DFT results

MnO₈Pt₃ [R-3m, #166], nanosheet, 1L by GAM (remark: not the ground state; doubtful: it includes the strain energy of another functional's geometry) -> formation enthalpy -0.41 eV atom⁻¹
MgTiZn [P4/nmm, #129] by r²SCAN -> formation enthalpy -0.12 eV atom⁻¹
Ca₄CuIr [C2/c, #15] by vdW-DF3-opt1 (remark: doubtful: it includes the strain energy of another functional's geometry) -> formation enthalpy -0.26 eV atom⁻¹
Co₅Mn₃Ni₂ [P4/mmm, #123] by BEEF-vdW (remark: not the ground state; doubtful: it includes the strain energy of another functional's geometry) -> formation enthalpy 0.09 eV atom⁻¹
ordered NpAs₀.₂₅P₀.₇₅ [Im-3m, #229] by MACE-MPA-0 (machine-learned potential) -> formation enthalpy -0.66 eV atom⁻¹
Ca₂O₇V₂ [C2/m, #12] by MS1 (remark: doubtful: it includes the strain energy of another functional's geometry) -> formation enthalpy -2.88 eV atom⁻¹ [experimental value: Ca2O7V2 (P-1): formation enthalpy -3083 kJ/mol (298 K, Kubaschewski's thermochemical tables)]
Cu₁₂Ga₃Ge [Fmm2, #42] by r²SCAN -> formation enthalpy -0.08 eV atom⁻¹
CoMoO₆Te [P2₁2₁2, #18] by HSE (remark: not the ground state; doubtful: it includes the strain energy of another functional's geometry) -> formation enthalpy -1.54 eV atom⁻¹
Ru₂Ti₃ [P4/mmm, #123] by rMS-RPBEl (remark: doubtful: it includes the strain energy of another functional's geometry) -> formation enthalpy -0.65 eV atom⁻¹
monoclinic Pt₃Si by GGA-PBEsol -> formation enthalpy -0.55 eV atom⁻¹ [experimental value: Pt3Si (phase not stated): formation enthalpy -210.9 kJ/mol]
ordered KAlSe₁.₅S₀.₅ [P1, #1] by PET-OMat-S (machine-learned potential) -> formation enthalpy -1.19 eV atom⁻¹
AlCo₂ [Cmmm, #65] by r2SCAN-L (remark: doubtful: it includes the strain energy of another functional's geometry) -> formation enthalpy -0.35 eV atom⁻¹
GeSe₆Sn₅ [C2/m, #12] by BEEF-vdW (remark: doubtful: it includes the strain energy of another functional's geometry) -> formation enthalpy -0.39 eV atom⁻¹
CoCuFeGe₂ [Pmma, #51] by LDA (remark: doubtful: it includes the strain energy of another functional's geometry) -> formation enthalpy -0.23 eV atom⁻¹
Hf3ZrTi4Pd4 [I4mm] by GGA-PBEsol -> formation enthalpy -0.48 eV atom⁻¹
Ag₃Al [P-6m2, #187] by GGA-PBEsol -> formation enthalpy -0.07 eV atom⁻¹